Simulation summary

Q: What does GGA-PBEsol give for MgZn4SSe4 (space group R3m)?
A: The heat of formation is -0.8 eV atom⁻¹.

Task: estimate the r2SCAN+SOC result for Y2ScMg (space group P4mm).
Answer: DOS near EF (about ±0.2 eV) 1.369 states/eV per atom and average Fermi velocity 1.957 10⁵ m/s

Task: estimate the PET-OMat-S+D3(BJ) (machine-learned potential) result for In2BAs2Sb (space group Imm2).
Answer: ΘD (elastic) 271.8 K

Q: What does r²SCAN give for PrRuSi (space group P4/nmm) (remark: 4f levels left out)?
A: The calculated energy band gap is 0.0 eV.

Task: estimate the HISS result for FrTl2TaO4 (space group I-42m) (remark: without LO-TO splitting).
Answer: highest phonon wavenumber at q = 0 (without LO–TO splitting) 861 cm⁻¹

Q: What does AM05 give for NbIr3 (space group Pm-3m)?
A: The mean atomic volume is 15 A^3/atom.
Experiment gives it a volume of 14.72 Å³/atom (diffraction).

Task: estimate the HSE result for Hg7STe6 (space group R-3m).
Answer: calculated energy band gap 0.0 eV

Q: What does r²SCAN give for ordered In0.5Al0.5P (space group P-4m2) ((100) biaxial strain, ε = -1.5%)?
A: The mean atomic volume is 23 A^3/atom.

Task: estimate the r²SCAN result for CaAg3Ga2 (space group Cmmm) ((001) biaxial strain, ε = +1%).
Answer: lattice constant a 5.354 Å, b-axis length 9.848 Å, cell parameter along the c axis 4.489 Å, crystallographic density Dx 7.059 g/cm³, avg. NN distance rNN 2.792 Å and min. Ag–1NN distance 2.709 Å

Task: estimate the HSE06+D3 result for SiAsS (space group P-1).
Answer: lattice constant a 4.407 Å, b-axis length 5.834 Å, cell parameter along the c axis 6.252 Å, crystallographic density Dx 3.126 g/cm³, avg. NN distance rNN 2.226 Å and min. As–1NN distance 2.388 Å

Q: What does PBEsol+DMFT give for TaRuPt4 (space group F-43m) (keeping the TaRuNi4 lattice)?
A: The largest long-lived d-shell local moment in the paramagnetic state is 0.317 Bohr magnetons, the largest unscreened (instantaneous) d-shell local moment is 1.487 Bohr magnetons and the effective mass enhancement is 1.204.

Q: What does r²SCAN give for wurtzite AlP (space group P63mc) (at 1.5 GPa)?
A: The lattice constant a is 3.841 Å, the cell parameter along the c axis is 6.313 Å, the crystallographic density Dx is 2.386 g/cm³, the avg. NN distance rNN is 2.355 Å, the min. P–1NN distance is 2.355 Å and the longest P–X distance (X = first-shell neighbor) is 2.364 Å.
Experiment gives AlP (cubic, F-43m) at ambient pressure a density of 2.4 g/cm³ (300 K).

Q: What does HLE17 give for ScSb2InO6 (space group R3) (remark: doubtful)?
A: The hole eff. mass (directional harmonic avg.) is 3.942 m_e.

Q: What does HSE give for CsRbLi2Hg2S4 (space group Cmm2)?
A: The calculated energy band gap is 3.4 eV.

Q: What does r²SCAN give for CaIrGaSi (space group R3m) (keeping the CaIrGaAl lattice)?
A: The basal-plane resistivity scaling figure of merit (ρ0λ) is 12.25 10⁻¹⁶ Ω m² and the ρ × λ parallel to the c axis is 18.08 10⁻¹⁶ Ω m².

Task: estimate the r2SCANh result for Cu2MgTiS2Se2 (space group Fmm2).
Answer: mean atomic volume 21 A^3/atom

Task: estimate the r²SCAN result for Ag2GaBSSe3 (space group P1) ((001) biaxial strain, ε = +2%).
Answer: calculated energy band gap 1.6 eV

Task: estimate the HSE result for YSc2AlN4 (space group R-3m) ((10-10) biaxial strain, ε = +0.8%) (remark: without LO-TO splitting).
Answer: highest phonon wavenumber at q = 0 (without LO–TO splitting) 697 cm⁻¹

Q: What does PET-MAD-S 1.6 (machine-learned potential) give for Sc3As2S (space group Immm) (at 20 GPa)?
A: The lowest zone-center optical phonon frequency (negative if imaginary) is 94.85 cm⁻¹.

Q: What does SevenNet-l3i5 (machine-learned potential) give for V4GeTe8 (space group F-43m)?
A: The longitudinal wave speed cL in a polycrystal is 3.239 km s⁻¹, the polycrystalline shear wave velocity is 1.580 km s⁻¹ and the ΘD (elastic) is 176.2 K.

Q: What does HSE give for CaLa2Ga3 (space group P4/mmm)?
A: The lowest zone-center optical phonon frequency (negative if imaginary) is 58.15 cm⁻¹.

Task: estimate the GGA-PBEsol result for CdAg2ZrS4 (space group I-4) (on the lattice of CdAg2TiS4).
Answer: calculated minimum direct band gap 1.887 eV

Task: estimate the PET-OMat-S (machine-learned potential) result for CaPt2Sn (space group P4/mmm).
Answer: second-order elastic constant C44 30.82 GPa, Poisson's ratio from the Hill-averaged bulk and shear moduli 0.388, longitudinal wave speed cL in a polycrystal 3.441 km s⁻¹, polycrystalline shear wave velocity 1.472 km s⁻¹ and ΘD (elastic) 183.9 K

Q: What does GGA-PBEsol give for Cd6SeTe3S2 (space group C2)?
A: The heat of formation is -0.4 eV atom⁻¹.